Formula, Space group, Case, Method, Remark, Highest Γ-point phonon frequency [cm⁻¹], experimental value
tetragonal KRbH2F4, I422, -, r²SCAN, without LO-TO splitting, 1367, -
tetragonal TlCuS, P4/nmm, -, LDA, without LO-TO splitting, 280, -
cubic PtZnIn, F-43m, -, SG4, without LO-TO splitting, 164, -
tetragonal Ag2AuIn, P4/mmm, -, GGA-PBEsol, without LO-TO splitting, 154, -
hexagonal MgPbS2, P6_3mc, -, LDA, without LO-TO splitting, 413, -
InBiCl6, P312, -, HSE06+D3, without LO-TO splitting, 267, -
AlSb, F-43m, -2.4% biaxial strain in the (001) plane, GGA-PBEsol, without LO-TO splitting, 324, unstrained AlSb (F-43m): highest zone-centre phonon = 319 cm⁻¹ (infrared reststrahlen reflectivity)
orthorhombic MgCd2Te3, Cmc2_1, "-2.25% strain along [001], no Poisson relaxation", r²SCAN, without LO-TO splitting, 257, -
orthorhombic MgSiPSb, I2_12_12_1, -, MACE-MPA-0+D3(BJ) (machine-learned potential), without LO-TO splitting, 417, -
rhombohedral Ta2W4Mo, R-3m, +0.8% [0001] uniaxial strain, r²SCAN, without LO-TO splitting, 240, -
hexagonal ZrAl2, P6/mmm, -3% [1-100] uniaxial strain, HSE, without LO-TO splitting, 444, -
Ba2AuBi, Fm-3m, -, GGA-PBEsol, without LO-TO splitting, 86, -
rhombohedral Cs3Li3P2, R-3m, -, LDA, without LO-TO splitting, 545, -
Ge2S3Se, Pm, +1% biaxial strain in the (100) plane, rVV10, without LO-TO splitting, 336, -
orthorhombic AgMg3Zn2, Amm2, -, r²SCAN, without LO-TO splitting, 301, -
monoclinic Nb4Ge3Sn, Pm, -, HSE, without LO-TO splitting, 292, -
Ta2PdSi2, Immm, -, GGA-PBEsol, without LO-TO splitting, 504, -
monoclinic Ag2BiAsO6, C2, +1.2% [100] uniaxial strain, PET-OMat-S (machine-learned potential), without LO-TO splitting, 590, -
trigonal SrInAlGe2, P3m1, -, HISS, without LO-TO splitting, 281, -
trigonal CaAl2Ge2, P-3m1, -, rev-vdW-DF2, without LO-TO splitting, 297, -
rhombohedral CdHgZn2S4, R3m, -4.5% [11-20] uniaxial strain, r²SCAN, without LO-TO splitting, 339, -
rhombohedral Cd4SSe2Te, R3m, lattice parameters set to Hg4SSe2Te values, GGA-PBEsol, without LO-TO splitting, 260, -
tetragonal TiVCo2Bi2, P-4m2, lattice parameters set to TiVCo2Sb2 values, PET-OMat-S (machine-learned potential), without LO-TO splitting, 273, -
monoclinic AcLaTl2Se2S2, P2/m, +2.25% [010]/[100] shear strain, GGA-PBEsol, without LO-TO splitting, 223, -